Simulation summary

Crystal, Space group, System, Theory, Remark, Result, experiment
GeTe, #87, -, DFT-HSE06, -, theoretical E_gap 0.65 eV, "GeTe (amorphous): optical gap = 0.5 eV (300 K, photon energy where absorption coefficient is 100 cm-1, optical absorption)"
BaMn2BiAs (barium manganese bismuth arsenide), #107, -, DFT-r2SCAN, not the ground state; doubtful: it relaxed to a cell whose proportions differ from the given one's by over 8%, "elastic tensor component C13 30.19 GPa; elastic tensor component C33 49.99 GPa; elastic tensor component C44 18.62 GPa; largest single-site spin moment (m_max) 4.318 Bohr magnetons; Voigt-Reuss-Hill Poisson ratio ν_VRH 0.286; speed of sound (longitudinal, polycrystalline) 3.152 km s⁻¹", -
InGaN2 (indium gallium nitride), #122, biaxially strained by +0.5% in the (001) plane, DFT-PBEsol, -, elastic strain energy 0.355 meV atom⁻¹; half-trace of the in-plane stress tensor (compression negative) 0.897 GPa, -
intermetallic Ba2AuBi, #225, -, M06-HF, -, theoretical E_gap 4.84 eV, -
Cs2RbCdF6 (cesium rubidium cadmium fluoride), #12, -, DFT-PBEsol, -, heat of formation -2.32 eV per atom, -
Rb2CdZrO4 (rubidium cadmium zirconium oxide), #82, fixed K2CdZrO4 cell, DD-r2SCANH, -, theoretical lowest direct bandgap 6.325 eV, -
BAs, P63/mmc, -, DFT-PBEsol, -, heat of formation 0.92 eV per atom, -
Ba2Br5, Ibam, -1.5% biaxial strain in the (001) plane, DFT-r2SCAN, doubtful, density of states within about 0.4 eV of the Fermi energy 0.231 states/eV per atom, -
zinc-blende BeTe, -, "+1.5% shear, axes [110] and [001]", MACE-MPA-0+D3(BJ) (machine-learned potential), without LO-TO splitting, maximum zone-center phonon frequency (no LO-TO splitting) 483 cm⁻¹, "BeTe (F-43m): highest zone-centre phonon = 461 cm⁻¹ (film, Raman scattering)"
RbK2ReO4 (rubidium potassium rhenium oxide), #82, biaxially strained by -1.6% in the (001) plane, DFT-PBEsol, without LO-TO splitting, maximum zone-center phonon frequency (no LO-TO splitting) 859 cm⁻¹, -
Pt6AuAs (platinum gold arsenide), #225, fixed Pt6AuSb cell, DFT-HSE06, -, theoretical E_gap 0.00 eV, -
AuPd2In3, P4/mmm, -, DFT-PBEsol, without LO-TO splitting, maximum zone-center phonon frequency (no LO-TO splitting) 156 cm⁻¹, -